Computed values

compound; symmetry; method; formation energy [eV/atom]; lab value
tetragonal BeCd4Te5; I-4, no. 82; r2SCAN meta-GGA; -0.54; -
tetragonal CoMnSn4; I422, no. 97; r2SCAN meta-GGA; 0.06; -
hexagonal Sn3Y5; P63/mcm, no. 193; r2SCAN meta-GGA; -0.87; formation enthalpy -582.4 kJ/mol, or -0.7545 eV/atom (calorimetry)
CeMg2Si2-type As2BaPd2; -; r2SCAN meta-GGA; -0.85; -
tetragonal AlCuHg2Te4; I-42m, no. 121; r2SCAN+rVV10; -0.27; -
L10 MnPd; P4/mmm, no. 123; r2SCAN meta-GGA; -0.55; -
Ti3Sn2O10; Cmm2; r2SCAN meta-GGA; -2.72; -
rhombohedral GaSbTeZn; R3m, no. 160; r2SCAN+rVV10; -0.34; -
monoclinic Hf5N4Sc; C2/m, no. 12; DFT (PBEsol); -1.57; -
monoclinic HfO48Si16W7; C2, no. 5; r2SCAN+U; -2.75; -
monoclinic As2O8Pb3; P21/c, no. 14; r2SCAN meta-GGA; -1.45; formation enthalpy -1780.2 kJ/mol (298 K)
tetragonal CuGaSe4Zn2; I-4, no. 82; r2SCAN+rVV10; -0.69; -